Calculated properties

theta-MnN (space group I4/mmm), +0.8% biaxial strain in the (001) plane | rev-vdW-DF2+SOC | net magnetic moment 0.00 μB/atom
TaMn4Ru (space group F-43m), -1% biaxial strain in the (111) plane | BEEF-vdW | density of states within about 0.2 eV of the Fermi level 1.030 states/eV per atom | energy relative to the unstrained cell 3.965 meV/atom | mean in-plane stress, positive in tension -4.977 GPa
Ti5HfCN5 (space group P3m1) | GGA-PBEsol (remark: without LO-TO splitting) | highest zone-center phonon frequency 668 cm-1
Mo6PtCu (space group Pm-3) | GGA-PBEsol | formation energy -0.01 eV/atom
SrSi2 (space group P63mc) | HSE06 hybrid DFT (remark: doubtful: it includes the strain energy of another functional's geometry) | formation energy -0.35 eV/atom; vs measured: SrSi2 (I41/amd): formation enthalpy -120.9 kJ/mol (298 K, Knudsen effusion mass spectrometry and weight loss)
CdSe (space group R3m), uniaxial strain ε = -1% along [1-100] | PET-MAD-S 1.6 (machine-learned potential) | energy relative to the unstrained cell 0.408 meV/atom | uniaxial stress, positive in tension -0.450 GPa
PbS (space group P21/m), at 3 GPa | HSE06 hybrid DFT | volume 27.4 Å³/atom; vs measured: PbS (Fm-3m) at ambient pressure: volume 25.91 Å³/atom (150 K, diffraction)
1T-HfSe2 (space group P-3m1), -1.5% uniaxial strain along [11-20], other dimensions held | HSE06+D3(BJ) | calculated smallest direct gap 2.085 eV; vs measured: unstrained HfSe2 (1T, P-3m1): smallest direct gap 2.02 eV (reflectivity)
HfPt5Al4 (space group P4/mmm) | optB88-vdW | density of states within about 0.2 eV of the Fermi level 0.424 states/eV per atom
LiLuS2 (space group R-3m) | GGA-PBEsol | hole mass (harmonic mean over directions) 0.822 m_e | shear modulus (Hill average) 36.68 GPa | Young's modulus (Hill average) 90.03 GPa | elastic constant C11 129.1 GPa | elastic constant C12 31.94 GPa
Pd5Pt (space group P4/mmm) | vdW-DF-cx | density of states within about 0.2 eV of the Fermi level 2.104 states/eV per atom
ordered TaTiGe0.5Si0.5 (space group P4mm) | r2SCAN meta-GGA (remark: doubtful) | Drude plasma energy (along c) 2.781 eV
HfZrTa2Ge2 (space group I4mm) | GGA-PBEsol | volume 18.0 Å³/atom
BaVZnF6 (space group P312) | MACE-MPA-0+D3(BJ) (machine-learned potential) | bulk modulus 61 GPa
HfMo2SiC4 (space group P3m1) | r2SCAN meta-GGA | density 7.259 g/cm³ | mean distance to the nearest neighbour 1.981 Å | lattice constant a 3.419 Å | lattice constant c 10.09 Å | mean distance from the Hf site to its 4 nearest neighbours 2.166 Å
NaZnSH (space group R-3m) | PET-OMat-S+D3(BJ) (machine-learned potential) | volume 16.0 Å³/atom
SrTiO3 (space group P21/m) | PET-MAD-S 1.6+D3(BJ) (machine-learned potential) | volume 16.2 Å³/atom; vs measured: SrTiO3 (Pm-3m): volume 11.91 Å³/atom (diffraction)
KLi2F3 (space group Immm) | PET-MAD-S 1.6 (machine-learned potential) | volume 11.4 Å³/atom
PdAuCuSn2 (space group P3m1) | GGA-PBEsol | lowest optical phonon at the zone centre (negative if imaginary) 42.44 cm⁻¹
TiMoInC (space group P63mc) | WC | volume 14.4 Å³/atom
YPt2NiB (space group P4/mmm) | HSE06 hybrid DFT (remark: without LO-TO splitting) | highest zone-center phonon frequency 470 cm-1
MgMnSi (space group P4/nmm) | HSE06 hybrid DFT | calculated band gap 0.00 eV
AgCdAlTe3 (space group Cm) | PBEsol+U | volume 31.4 Å³/atom
K3NaW2O8 (space group P-3m1) | r2SCAN meta-GGA | volume 17.1 Å³/atom; vs measured: K3NaW2O8 (C2/c): volume 17.39 Å³/atom (293 K, diffraction)
ordered Hg0.75Zn0.25Se0.5Te0.5 (space group Pmm2) | Stillinger-Weber (force field) | shear modulus (Hill average) 17.88 GPa | Young's modulus (Hill average) 47.96 GPa | Poisson's ratio (Hill average) 0.341 | longitudinal speed of sound in a polycrystal 3.116 km/s | transverse speed of sound in a polycrystal 1.530 km/s | elastic Debye temperature 165.8 K
ordered Zn0.5Cd1.5OS (space group C2) | HSE06 hybrid DFT | calculated band gap 1.53 eV
LaLi4In (space group Cmmm) | GGA-PBEsol | lowest optical phonon at the zone centre (negative if imaginary) 46.31 cm⁻¹ | electron-phonon coupling constant λ 0.448 | electrons' mean free path at 300 K 4.041 nm
GdScO2 (space group R-3m), at 12 GPa | DFT-LDA | largest spin moment on one atom 6.842 μB
GaAl6Sb4As3 (space group R3m) | DFT-LDA | formation energy -0.25 eV/atom
TiTaAl6 (space group C2/m) | r2SCAN meta-GGA | electron-phonon coupling constant λ 0.170 | electrons' mean free path at 300 K 14.88 nm
Mn2Pt3Cu (space group P4/mmm) | r2SCAN meta-GGA | net magnetic moment 0.00 μB/atom
K3BrCl2F6 (space group C2/m) | GAM | mean electron effective mass 1.16 m_e